Calculated properties

CsLuSn2O6 [Amm2], at 1.5 GPa / GGA-PBEsol / volume 13.5 Å³ per atom
HfSi3O8 [Fmm2] / MACE-MPA-0 (machine-learned potential) / volume 20.7 Å³ per atom
CoCuAl5 [Cm] / GGA-PBEsol / volume 14.1 Å³ per atom
Mg3ZnO4 [Pm-3m], -1.6% isotropic strain within the (001) plane / SCAN / volume 9.1 Å³ per atom
Li4NbO4 [I4/m], +1.5% uniaxial deformation along [100] / GGA-PBEsol / volume 10.6 Å³ per atom
BST50 (BaSrTi2O6) [P4/mmm] / GGA-PBEsol / volume 12.1 Å³ per atom
Pb2SeTe [C2/m] / GGA-PBEsol / volume 30.8 Å³ per atom
BaPbSn2O6 [P4/mmm] / r²SCAN / volume 13.9 Å³ per atom
CsLiTe2 [P63/mmc] / MACE-MPA-0 (machine-learned potential) / volume 42.4 Å³ per atom
Fe3Co3Ga2C [P4mm], -0.5% isotropic strain within the (001) plane / GGA-PBE / volume 11.3 Å³ per atom
Ga5P3AsSb [Cm] / PET-OMAD-S (machine-learned potential) / volume 22.1 Å³ per atom
Sn2Ge2Se3Te3 [Cm] / GGA-PBE / volume 28.7 Å³ per atom
TiWO5 [Amm2], +2.4% isotropic strain within the (001) plane / vdW-DF-C09 / volume 13.4 Å³ per atom
Al3Mo2 [Fmmm] / EAM (force field) (remark: doubtful: it relaxed to a cell whose proportions differ from the given one's by over 8%) / volume 16.9 Å³ per atom
face-centered cubic ruthenium / GGA-PBE / volume 13.8 Å³ per atom; vs lab value: Ru (P63/mmc): volume = 13.57 Å³/atom (diffraction)
HfTiSO [P3m1] / SCAN / volume 13.2 Å³ per atom
Ni2CuSn [F-43m] / r²SCAN / volume 13.1 Å³ per atom; vs lab value: Ni2CuSn (Fm-3m): volume = 13.05 Å³/atom (diffraction)
Fe5Ni [Cmmm] / GGA-PBE / volume 11.8 Å³ per atom
WAsI [P-6m2] / LDA / volume 20.4 Å³ per atom
Na2PbSnO4 [P-6m2], at 5 GPa / SevenNet-l3i5 (machine-learned potential) / volume 15.3 Å³ per atom
Ni2AlAs [Pmc21], -3% isotropic strain within the (010) plane / AM05 / volume 12.8 Å³ per atom
h-BN [P63/mmc] / LDA / volume 8.7 Å³ per atom; vs lab value: volume = 9.04 Å³/atom (diffraction)
IrCu2Al3 [Fmm2] / revPBE / volume 14.3 Å³ per atom
Cu3Au-type PdAu3, +3% uniaxial deformation along [001] / EAM (force field) / volume 16.5 Å³ per atom